Ca2 Ni1 (space group I4/mcm)
functional: DFT-PBEsol
elastic stiffness c33: 55.27 GPa
elastic stiffness c44: 13.82 GPa
Drude plasma energy ħω_p averaged over directions: 3.208 eV
Drude ħω_p (ab-plane component): 2.949 eV
intraband plasma frequency ωp (E ∥ c): 3.671 eV
direction-averaged ρλ: 20.34 10⁻¹⁶ Ω m²

ordered Sb2Se0.5Te2.5 (space group C2/m)
functional: DFT-HSE06
formation energy: -0.08 eV/atom

MoAlB4 (space group P6/mmm), -2.4% uniaxial strain along [1-100]
functional: PET-OMat-S (machine-learned potential)
frequency of the lowest Γ-point optical mode (negative values denote imaginary frequencies): 142.6 1/cm

As2 Ba1 Bi1 (space group C2/m)
functional: MACE-MPA-0 (machine-learned potential)
frequency of the lowest Γ-point optical mode (negative values denote imaginary frequencies): 23.08 1/cm

Al1 O1 Sc2 (space group P63/mmc)
functional: MACE-MPA-0 (machine-learned potential)
bulk elastic modulus: 110 GPa

ordered In0.5Ga0.5Se0.25S0.5Te0.25 (space group Cm)
functional: rVV10
formation energy: -0.52 eV/atom

Cu2 Ga1 Se4 Tl1 (space group I-42m)
functional: DFT-HSE06
V/N: 23.8 Å3/atom

Co3 Cr1 Ni1 (space group Cm)
functional: DFT-PBEsol
remark: doubtful
bulk elastic modulus: 235 GPa

Au1 Y1 (space group Cmcm)
functional: HSEsol
frequency of the lowest Γ-point optical mode (negative values denote imaginary frequencies): 73.89 1/cm

La1 Pd1 Pt4 (space group F-43m)
functional: DFT-PBEsol
frequency of the lowest Γ-point optical mode (negative values denote imaginary frequencies): 52.58 1/cm
electron-phonon coupling constant λ: 0.298
electronic mean free path at T = 300 K: 6.912 nm

ZrSe2 (zirconium(IV) selenide) (space group P21/m), lattice parameters set to ZrS2 values
functional: DFT-r2SCAN
calculated minimum direct band gap: 0.765 eV
lab value: unstrained ZrSe2 (P-3m1): smallest direct gap = 1.61 eV

tetragonal lanthanum orthovanadate, at a pressure of 4.5 GPa
functional: DFT (LDA)
calculated band-gap energy: 2.98 eV
lab value: LaVO4 (monoclinic monazite, P21/c) at ambient pressure: band gap = 3.4 eV (powder, 300 K, diffuse reflectance)